Fe₂CoNi₅ in #47 / GGA-PBE / a-axis length 3.522 Å / b lattice parameter 3.583 Å / c-axis length 7.049 Å / ρ_calc 8.666 g/cm3 / mean nearest-neighbour distance 2.488 Å
Si4Ge3Sn in Pm, +0.75% biaxial strain in the (100) plane / GGA-PBE / a-axis length 6.616 Å / b lattice parameter 4.044 Å / c-axis length 7.035 Å / ρ_calc 3.960 g/cm3 / mean nearest-neighbour distance 2.443 Å / shortest bond length from Sn to its first coordination sphere 2.593 Å
La₇Os₂Ni₂B₉ in #12 / GGA-PBE / a-axis length 12.89 Å / b lattice parameter 5.415 Å / c-axis length 12.19 Å / lattice parameter β (conventional cell) 111.6 °
ordered Sn₀.₂₅Ge₀.₂₅Si₀.₅O₂ in #44, -2% (010) biaxial strain / GGA-PBEsol / a-axis length 6.041 Å / b lattice parameter 6.360 Å / c-axis length 5.633 Å / ρ_calc 5.763 g/cm3 / mean nearest-neighbour distance 1.781 Å / shortest bond length from O to its first coordination sphere 1.719 Å
WS₃ in #130, P = 1.5 GPa / GGA-PBEsol / a-axis length 5.804 Å / c-axis length 10.50 Å / ρ_calc 5.257 g/cm3 / mean nearest-neighbour distance 2.181 Å / shortest bond length from S to its first coordination sphere 2.115 Å / longest S–X distance (X = first-shell neighbor) 2.320 Å
V7Cu3B2C6 in P6/mmm / GGA-PBE / a-axis length 7.665 Å / c-axis length 3.187 Å
Tl2Ga2SeTe3 in Fmm2 / GGA-PBEsol / a-axis length 6.660 Å / b lattice parameter 11.61 Å / c-axis length 11.76 Å / ρ_calc 7.380 g/cm3 / mean nearest-neighbour distance 2.749 Å / shortest bond length from Se to its first coordination sphere 2.457 Å
ordered Sn₀.₅Si₂.₅Ge₂C in #8, +1.6% [100] uniaxial strain / GGA-PBE / a-axis length 16.62 Å / b lattice parameter 3.725 Å / c-axis length 7.508 Å / ρ_calc 4.213 g/cm3 / mean nearest-neighbour distance 2.154 Å / shortest bond length from C to its first coordination sphere 1.916 Å
SiO₂ in #180, +1% [0001] uniaxial strain / GGA-PBE / a-axis length 5.086 Å / c-axis length 5.644 Å / ρ_calc 2.367 g/cm3 / mean nearest-neighbour distance 1.624 Å / shortest bond length from O to its first coordination sphere 1.624 Å / longest O–X distance (X = first-shell neighbor) 1.624 Å; vs measured: unstrained SiO2 (β-quartz, P6222): a = 5.02, c = 5.48 Å (single crystal, high-temperature phase, stable above 573 C), density 2.533 g/cm³
Na2TaNbO6 in P4/mmm, -1% biaxial strain in the (001) plane / GGA-PBE / a-axis length 3.936 Å / c-axis length 7.977 Å / ρ_calc 5.588 g/cm3 / mean nearest-neighbour distance 2.135 Å / shortest bond length from Ta to its first coordination sphere 1.968 Å / longest Ta–X distance (X = first-shell neighbor) 2.001 Å
LaOBiS₂, 2D form / GGA-PBE / a-axis length 4.038 Å / mean nearest-neighbour distance 2.530 Å / vertical distance between the top and bottom atoms 11.24 Å / shortest bond length from S to its first coordination sphere 2.504 Å / longest S–X distance (X = first-shell neighbor) 2.882 Å
alpha-Ga₂O₃, P = 3 GPa / GGA-PBEsol / a-axis length 4.978 Å / c-axis length 13.37 Å / ρ_calc 6.510 g/cm3 / mean nearest-neighbour distance 1.921 Å / shortest bond length from O to its first coordination sphere 1.921 Å / longest O–X distance (X = first-shell neighbor) 2.068 Å; vs measured: Ga2O3 (R-3c) at ambient pressure: a = 4.982, c = 13.433 Å (powder); Ga2O3 (α (corundum type), R-3c) at ambient pressure: density 6.4762 g/cm³ (297 K, X-ray density)
Ba₂CaTeO₆ in #225, P = 12 GPa / GGA-PBEsol / a-axis length 8.164 Å / ρ_calc 6.571 g/cm3 / mean nearest-neighbour distance 2.130 Å / shortest bond length from Ca to its first coordination sphere 2.175 Å / longest Ca–X distance (X = first-shell neighbor) 2.175 Å / (V − V0)/V0 -8.076 %; vs measured: Ba2CaTeO6 (cubic double perovskite (elpasolite type), Fm-3m) at ambient pressure: a = 8.354 Å (single crystal, 293 K, single-crystal X-ray diffraction); Ba2CaTeO6 (perovskite-type, Fm-3m) at ambient pressure: density 6.04 g/cm³ (X-ray density)
BaSnZr₂O₆ in #25, -0.5% (001) biaxial strain / r2SCAN meta-GGA / a-axis length 4.150 Å / b lattice parameter 8.314 Å / c-axis length 4.260 Å / ρ_calc 6.037 g/cm3 / mean nearest-neighbour distance 2.148 Å / shortest bond length from O to its first coordination sphere 1.981 Å
Sr₂ZrSnO₆ in #123 / GGA-PBEsol / a-axis length 5.781 Å / c-axis length 4.118 Å / ρ_calc 5.806 g/cm3 / mean nearest-neighbour distance 2.212 Å
cubic CaVO₃ in #221, P = 12 GPa / GGA-PBE / a-axis length 3.733 Å / ρ_calc 4.438 g/cm3 / mean nearest-neighbour distance 2.021 Å; vs measured: CaVO3 (cubic perovskite, Pm-3m) at ambient pressure: a = 3.76 Å; CaVO3 (perovskite type, Pnma) at ambient pressure: density 4.291 g/cm³ (X-ray cell volume)
NaSbBr₂Cl₂ in #6, +2% (100) biaxial strain / PBE+D3(BJ) / a-axis length 6.472 Å / b lattice parameter 4.141 Å / c-axis length 7.300 Å / ρ_calc 3.445 g/cm3 / mean nearest-neighbour distance 2.737 Å / shortest bond length from Cl to its first coordination sphere 2.646 Å
TiTaNbCo₉ in #99, +1.6% (001) biaxial strain / GGA-PBEsol / a-axis length 3.625 Å / c-axis length 10.51 Å / ρ_calc 10.25 g/cm3 / mean nearest-neighbour distance 2.509 Å / shortest bond length from Nb to its first coordination sphere 2.524 Å / longest Nb–X distance (X = first-shell neighbor) 2.563 Å
BaZn2 in Imma, -3% biaxial strain in the (001) plane / GGA-PBE / a-axis length 4.421 Å / b lattice parameter 7.534 Å / c-axis length 10.16 Å / ρ_calc 5.263 g/cm3 / mean nearest-neighbour distance 2.872 Å / shortest bond length from Ba to its first coordination sphere 3.552 Å
Mg₂ZnO₃ in #164, +1% [0001] uniaxial strain / GGA-PBE / a-axis length 3.022 Å / c-axis length 7.469 Å / ρ_calc 4.553 g/cm3 / mean nearest-neighbour distance 2.132 Å / shortest bond length from Mg to its first coordination sphere 2.120 Å / longest Mg–X distance (X = first-shell neighbor) 2.138 Å
aphthitalite (K₁.₅Na₀.₅SO₄), P = 7.5 GPa / GGA-PBEsol / a-axis length 5.392 Å / c-axis length 6.973 Å / ρ_calc 3.143 g/cm3 / mean nearest-neighbour distance 1.758 Å / shortest bond length from K to its first coordination sphere 2.463 Å / longest K–X distance (X = first-shell neighbor) 2.695 Å; vs measured: K1.5Na0.5SO4 (aphthitalite, P-3m1) at ambient pressure: a = 5.66, c = 7.3 Å; K1.5Na0.5SO4 (glaserite (aphthitalite), P-3m1) at ambient pressure: density 2.7 g/cm³
AlGaCO in R3m, at 20 GPa / GGA-PBEsol / a-axis length 3.166 Å / c-axis length 14.60 Å / ρ_calc 4.902 g/cm3 / mean nearest-neighbour distance 1.876 Å / shortest bond length from C to its first coordination sphere 1.866 Å / longest C–X distance (X = first-shell neighbor) 1.869 Å
D023 HfAl₃, +2% [001] uniaxial strain / GGA-PBEsol / a-axis length 3.953 Å / c-axis length 17.40 Å / ρ_calc 6.336 g/cm3 / mean nearest-neighbour distance 2.796 Å / shortest bond length from Hf to its first coordination sphere 2.796 Å / longest Hf–X distance (X = first-shell neighbor) 3.005 Å; vs measured: unstrained HfAl3 (I4/mmm): a = 3.988, c = 17.14 Å (powder X-ray diffraction), density 6.31 g/cm³ (X-ray)
A-site-ordered spinel CuGaCr₄S₈, -1% [111] uniaxial strain / GGA-PBE / a-axis length 9.958 Å / ρ_calc 4.021 g/cm3 / mean nearest-neighbour distance 2.329 Å / shortest bond length from Cr to its first coordination sphere 2.367 Å / longest Cr–X distance (X = first-shell neighbor) 2.440 Å; vs measured: unstrained CuGaCr4S8 (A-site-ordered spinel (breathing pyrochlore), F-43m): a = 9.92 Å (300 K, synchrotron powder XRD)
TiSnS₄ in #164 / PBE+D3(BJ) / a-axis length 3.531 Å / c-axis length 11.32 Å / ρ_calc 4.005 g/cm3 / mean nearest-neighbour distance 2.497 Å / shortest bond length from Ti to its first coordination sphere 2.450 Å / longest Ti–X distance (X = first-shell neighbor) 2.450 Å
wurtzite CdS in #186, +0.75% (0001) biaxial strain / GGA-PBE / a-axis length 4.235 Å / c-axis length 6.793 Å / ρ_calc 4.547 g/cm3 / mean nearest-neighbour distance 2.578 Å / shortest bond length from S to its first coordination sphere 2.578 Å / longest S–X distance (X = first-shell neighbor) 2.580 Å; vs measured: unstrained CdS (P63mc): a = 4.14 Å; unstrained CdS (greenockite, hexagonal, P63mc): density 4.82 g/cm³
NaNbO3 in R3c / GGA-PBEsol / a-axis length 5.489 Å / c-axis length 13.70 Å / ρ_calc 4.567 g/cm3 / mean nearest-neighbour distance 1.998 Å; vs measured: a = 5.486, c = 13.73 Å (84 K, diffraction); NaNbO3 (Pbcm): density 4.57 g/cm³ (theoretical (X-ray) density)
cubic CaTiO₃ in #221, P = 4 GPa / r2SCAN meta-GGA / a-axis length 3.833 Å / ρ_calc 4.008 g/cm3 / mean nearest-neighbour distance 2.075 Å / shortest bond length from Ti to its first coordination sphere 1.917 Å / longest Ti–X distance (X = first-shell neighbor) 1.917 Å / (V − V0)/V0 -1.956 %; vs measured: CaTiO3 (cubic perovskite, Pm-3m) at ambient pressure: a = 3.897 Å; CaTiO3 (perovskite, Pnma) at ambient pressure: density 4.01 g/cm³ (specific gravity)
AlCu in #187, +0.8% (0001) biaxial strain / DFT-LDA / a-axis length 2.753 Å / c-axis length 3.968 Å / ρ_calc 5.773 g/cm3 / mean nearest-neighbour distance 2.542 Å / shortest bond length from Al to its first coordination sphere 2.542 Å / longest Al–X distance (X = first-shell neighbor) 2.753 Å; vs measured: unstrained AlCu (η, C2/m): density 5.31 g/cm³
BaSb₂Cr₂O₈ in #148 / PBE+U / a-axis length 5.348 Å / c-axis length 23.20 Å
NaW7 in P-4m2 / GGA-PBE / a-axis length 5.074 Å / c-axis length 5.141 Å / ρ_calc 16.43 g/cm3 / mean nearest-neighbour distance 2.618 Å / shortest bond length from Na to its first coordination sphere 2.570 Å / longest Na–X distance (X = first-shell neighbor) 3.123 Å
AuSbSSe in Amm2, at 0.5 GPa / GGA-PBEsol / a-axis length 3.807 Å / b lattice parameter 3.779 Å / c-axis length 11.72 Å / ρ_calc 8.462 g/cm3 / mean nearest-neighbour distance 2.634 Å / shortest bond length from Au to its first coordination sphere 2.499 Å